Calculated properties

According to optB88-vdW, diaspore (AlO(OH)) [Pnma] has a shear modulus (isotropic average) of 115 GPa, an isotropic modulus of elasticity E of 276 GPa, a Poisson's ratio of a randomly oriented polycrystal of 0.197, a C11 of 325 GPa, a C12 of 90.7 GPa and a C13 of 75.1 GPa. In the lab, it shows a shear modulus of 117.2 GPa (by Brillouin spectroscopy, on a single crystal).